{"compound": "(100)-oriented B20 SnRh surface", "method": "DFT-r2SCAN", "E_vac − EF [eV]": 4.44}
{"compound": "MgInAsTe", "space_group": "P-3m1", "method": "r2SCAN+rVV10", "mean atomic volume [Å³ per atom]": 26.8}
{"compound": "In2AlN3", "space_group": "Imm2", "system": "neutral N vacancy", "method": "r2SCAN+rVV10", "ΔM_tot per vacancy [μB]": 0.00}
{"compound": "PbBaTe₂", "space_group": "I4₁/amd, tetragonal", "method": "r2SCAN+rVV10", "heat of formation [eV/atom]": -1.26}
{"compound": "GaRbC₉Te₂", "space_group": "C2/m, monoclinic", "method": "r2SCAN+rVV10", "mean atomic volume [Å³ per atom]": 18.1}
{"compound": "AlNi₄Mg₁₂Ca₂LiO₂₀", "space_group": "C2/m, monoclinic", "method": "r2SCAN+U+rVV10, without spin-orbit coupling, at 300 K", "DOS effective mass of electrons mde [m_e]": 4.26, "m*_DOS,h [m_e]": 5.25}
{"compound": "calcium metaantimonate (CaSb₂O₆)", "space_group": "P6₃/mcm, hexagonal", "system": "(0001) facet", "method": "DFT-r2SCAN", "surface energy [J/m2]": 0.88}
{"compound": "(112)-oriented CoZrGe surface", "space_group": "Pnma, orthorhombic", "method": "DFT-r2SCAN", "E_vac − EF [eV]": 4.13}
{"compound": "Bi₃Zr₅", "space_group": "P6₃/mcm, hexagonal", "method": "r2SCAN+rVV10", "theoretical density [g/cm^3]": 9.50, "energy relative to competing phases [meV/atom]": 38, "cohesion energy [eV/atom]": 5.13, "N(EF) [per eV per atom]": 0.64}
{"compound": "BaO", "space_group": "F-43m", "lab value": "BaO (Fm-3m): formation enthalpy = -548 kJ/mol (298.15 K)", "method": "r2SCAN+rVV10", "heat of formation [eV/atom]": -2.70}
{"compound": "dysprosium oxide (Dy₂O₃)", "space_group": "P3̄m1, trigonal", "method": "DFT-r2SCAN", "remark": "4f moments left out", "magnetic moment [μB per atom]": 0.00}
{"compound": "(201)-oriented As₂P₂S₇ surface", "space_group": "P2₁/c, monoclinic", "method": "r2SCAN+rVV10", "surface energy [J/m2]": 0.19}
{"compound": "Al₁₆Ga₁₅Ge₂As₃₁", "space_group": "R3m, rhombohedral", "system": "NM calculation", "method": "r2SCANh", "mean atomic volume [Å³ per atom]": 22.8}
{"compound": "AlCd₂Pt₅Si₇", "space_group": "P3m1, trigonal", "method": "DFT-r2SCAN", "modulus of rigidity [GPa]": 25, "Young modulus [GPa]": 71}
{"compound": "Se₄O₇", "space_group": "P2₁, monoclinic", "method": "G₀W₀@r2SCAN", "theoretical difference between the direct and fundamental G0W0 band gaps without excitonic effects [eV]": 0.10}
{"compound": "Pb₂₆SiS₂₇", "space_group": "R3m, rhombohedral", "method": "r2SCAN+rVV10", "magnetic moment [μB per atom]": 0.00}
{"compound": "Ti₂CaO₅", "space_group": "Cmcm, orthorhombic", "method": "DFT-HSE06", "theoretical minimum direct band gap [eV]": 4.44}
{"compound": "calcium triflate (CaC₂S₂O₆F₆)", "space_group": "R3̄, rhombohedral", "method": "DFT-HSE06", "theoretical band gap Eg [eV]": 8.56}
{"compound": "lanthanum dialuminide (LaAl₂)", "space_group": "P6/mmm, hexagonal", "method": "DFT-r2SCAN", "current spin polarisation (positive for majority spin) [%]": 0.00, "ωp,min over all directions [eV]": 2.98, "largest principal plasma frequency [eV]": 4.10, "ρλ [10⁻¹⁶ Ω m²]": 18.6, "resistivity–mean free path product along the most favorable axis [10⁻¹⁶ Ω m²]": 16.2, "(ρλ)_max (worst axis) [10⁻¹⁶ Ω m²]": 26.1}
{"compound": "(301)-oriented tetragonal AuCsI₃ perovskite surface", "method": "r2SCAN+rVV10", "surface energy [J/m2]": 0.24}
{"compound": "UEuO₄", "space_group": "Cmmm, orthorhombic", "method": "DFT-HSE06", "theoretical minimum direct band gap [eV]": 1.45}
{"compound": "ScCuGe", "space_group": "P-62m", "method": "DFT-r2SCAN", "theoretical density [g/cm^3]": 6.23, "energy relative to competing phases [meV/atom]": -62, "cohesion energy [eV/atom]": 4.64, "N(EF) [per eV per atom]": 0.15}
{"compound": "CdSiTe3", "space_group": "P42/mnm", "method": "r2SCAN+rVV10", "heat of formation [eV/atom]": -0.23}
{"compound": "Zr₃AcBa₂AsO₈", "space_group": "Pmma, orthorhombic", "system": "Hᵢ", "method": "the study of a defect (r2SCAN, against HSE06's band edges)", "mid-gap defect formation energy in the most favourable chemical-potential limit [eV]": 1.16}
{"compound": "thallium tantalum selenide (Tl₃TaSe₄)", "space_group": "I4̄3m, cubic", "system": "(110) facet", "method": "r2SCAN+rVV10", "remark": "may be polar", "surface energy [J/m2]": 0.61}
{"compound": "Cr2MnC2", "space_group": "Pnma", "method": "DFT-r2SCAN", "mean atomic volume [Å³ per atom]": 9.0}
{"compound": "(212)-oriented Pt₂NiFe surface", "space_group": "P4/mmm, tetragonal", "method": "DFT-r2SCAN", "E_vac − EF [eV]": 4.82}
{"compound": "WHf₁₅C₁₆", "space_group": "Im3̄m, cubic", "method": "DFT-r2SCAN", "theoretical density [g/cm^3]": 12.87, "energy relative to competing phases [meV/atom]": 10, "cohesion energy [eV/atom]": 8.06, "N(EF) [per eV per atom]": 0.15}
{"compound": "Co₃LiO₆", "space_group": "C2/m, monoclinic", "method": "DFT-r2SCAN", "mean atomic volume [Å³ per atom]": 9.7}
{"compound": "HgBaK₂Te₂", "space_group": "P3̄m1, trigonal", "method": "DFT-HSE06", "theoretical minimum direct band gap [eV]": 1.81}
{"compound": "cubic strontium stannate", "lab value": "SrSnO3 (Pnma): volume = 13.07 Å³/atom (diffraction)", "method": "DFT-HSE06", "mean atomic volume [Å³ per atom]": 13.3}
{"compound": "CsNi3FeO8", "space_group": "R-3m", "system": "(0001) surface", "method": "r2SCAN+U", "ionization energy [eV]": 3.41}